compound  symmetry  system  theory  remark  result  expt.
Ge (germanium)  -  2D sheet  PBEsol  doubtful  electronic DOS in a window of about ±0.2 eV centered on the Fermi energy 0.141 states/eV per atom  -
Ag3CuI4  P-43m, no. 215  -  PBE  -  cell volume per atom 34 A^3/atom  -
Ga2NAs  P3m1, no. 156  -  SCAN  -  enthalpy of formation -0.1 eV per atom  -
NaBaHfBiO6  F-43m, no. 216  -  r2SCAN  -  unit cell dimension a 8.284 Å; calculated density 7.521 g/cc; mean nearest-neighbour (NN) spacing 2.233 Å; shortest bond length from Hf to its first coordination sphere 2.056 Å; distance from hafnium to the furthest atom in its first coordination sphere 2.056 Å  -
NaAs  P4/mmm  -  PBEsol  without LO-TO splitting  ω_max(Γ) 221 cm-1  -
NiPS3  C2/m  +1% uniaxial strain along [100], other dimensions held  LDA  -  magnetization M 0.0 μB per atom  -
ordered Hf0.5Zr0.5O2  P-4m2, no. 115  biaxial ε∥ = -1.5%, (100) plane  PBEsol  -  theoretical VBM–CBM gap 4.1 eV  -
SnGe4Si  P3m1, no. 156  biaxial ε∥ = -0.75%, (11-20) plane  PBE  -  lattice strain perpendicular to the (11-20) planes 0.454 %  -
PtCoNi2B2  Fmm2, no. 42  -  LDA  -  magnetization M 0.1 μB per atom  -
CdSn2SSe2  P3m1, no. 156  -  PBEsol  without LO-TO splitting  ω_max(Γ) 198 cm-1  -
Ga2Al2Sb3As  Fmm2, no. 42  -  PET-OMat-S (machine-learned potential)  without LO-TO splitting  ω_max(Γ) 327 cm-1  -
TiSn2SSe5  P3m1, no. 156  +3% uniaxial strain parallel to [11-20]  rev-vdW-DF2  -  strain energy Es 5.423 meV/atom; applied uniaxial stress (σ > 0 for tension) 2.518 GPa  -
Cu2O (red copper oxide)  Pn-3m, no. 224  -  r2SCAN  -  lowest Γ-point phonon frequency excluding acoustic modes (imaginary reported as negative) 72.12 cm-1  -
Y3Sc3InN7  R3m, no. 160  +1.5% uniaxial strain parallel to [0001]  PBE  -  unit cell dimension a 3.338 Å; unit-cell parameter c 57.58 Å; calculated density 5.510 g/cc; mean nearest-neighbour (NN) spacing 2.349 Å; shortest bond length from In to its first coordination sphere 2.372 Å; distance from indium to the furthest atom in its first coordination sphere 2.372 Å  -
InGaSSe  -  2D sheet, biaxial strain ε∥ = +0.5%  PET-OMAD-S+D3(BJ) (machine-learned potential)  -  strain energy Es 0.401 meV/atom; average in-plane stress (tensile positive) 0.416 N/m  -
RbLaZr2O6  Amm2, no. 38  at the lattice parameters of KLaZr2O6  PBE  -  theoretical VBM–CBM gap 3.2 eV  -
monoclinic indium(II) selenide  -  -  LDA (VWN)  -  hole conductivity effective mass (directional harmonic mean) 0.261 m_0  InSe (hexagonal): hole mass 0.5 m_e (in the basal plane)
Li2PdAg  Fm-3m, no. 225  -  LDA  -  lowest Γ-point phonon frequency excluding acoustic modes (imaginary reported as negative) 128.6 cm-1  -
ScYN2  P3m1  -  PBE  -  cell volume per atom 13 A^3/atom  -
CaLaFe2O6  Fm-3m, no. 225  -  r2SCAN  -  electronic DOS in a window of about ±0.2 eV centered on the Fermi energy 0.241 states/eV per atom; spin polarisation near the Fermi level -19.89 %; highest spin moment of any atom 3.475 Bohr magnetons  -
PbZnSeTe  R3m, no. 160  -  PBE  -  cell volume per atom 30 A^3/atom  -
InTlSe2  I4/mcm  +0.75% biaxial strain in the (001) plane  LDA  -  theoretical VBM–CBM gap 0.0 eV  unstrained InTlSe2 (I4/mcm): band gap 1.18 eV (300 K, optical absorption edge)
GeSe (germanium(II) selenide)  -  2D sheet, biaxial strain ε∥ = -2%  PET-OMAD-S (machine-learned potential)  without LO-TO splitting  ω_max(Γ) 220 cm-1  -
Ba5SrMn6O18  P-6m2, no. 187  -  PBE+U  -  magnetization M 0.0 μB per atom  -
WMoSTe2Se  Pmn21  +2.4% biaxial strain in the (010) plane  PBE+D3(BJ)  -  cell volume per atom 22 A^3/atom  -
W2CSi  R-3m, no. 166  -  r²SCAN+rVV10  -  electronic DOS in a window of about ±0.2 eV centered on the Fermi energy 0.508 states/eV per atom; mean Fermi speed 5.281 10⁵ m/s  -
ScInGe  F-43m  -  PET-MAD-S 1.6 (machine-learned potential)  -  enthalpy of formation 0.1 eV per atom  -
TaMo2N3  P-3m1, no. 164  -  r2SCAN  -  cell volume per atom 10 A^3/atom  -
TiNbGeSi3  C222, no. 21  -  PET-OMat-S (machine-learned potential)  -  lowest Γ-point phonon frequency excluding acoustic modes (imaginary reported as negative) 116.5 cm-1  -
Cs2AuPBr6  P4/mmm, no. 123  at the lattice parameters of Cs2AuPI6  r²SCAN+D3(BJ)  doubtful: the k-mesh, or the interpolation on it, may be too coarse  electronic DOS in a window of about ±0.2 eV centered on the Fermi energy 0.169 states/eV per atom  -
Sn3Si5  Pm  -  GFN1-xTB (tight binding)  without LO-TO splitting  ω_max(Γ) 482 cm-1  -
Y3AlO6  Cm, no. 8  -  PBE  -  average distance from the Y site to its first coordination shell 2.274 Å  -